First-principles data

At the optB88-vdW level, Bi substituting for Zn in ZnTe in P6422 (1 in 12) shows a calculated largest Eg near the Fermi energy of 0.470 eV and a calculated energy separation between the highest filled and lowest empty states of 0.000 eV. When undoped ZnTe (F-43m) is measured, the band gap is 2.39 eV (2 K). According to PBEsol+SOC, the (101) surface of U2N2Te in I4/mmm (3.7 Å film) has a work function Φ of 2.56 eV. At the PBEsol level, a neutral Al monovacancy (site 1 of 2) in YInAl2N4 in I-4 (40 atoms per supercell) shows a net spin magnetic moment per cell of 3 μ_B and a highest spin magnetic moment among all atomic sites of 0.457 μ_B. According to r2SCAN+rVV10, V4CP2N in P-3m1 has an electronic density of states near the Fermi level (within about 0.4 eV) of 0.593 states/eV per atom.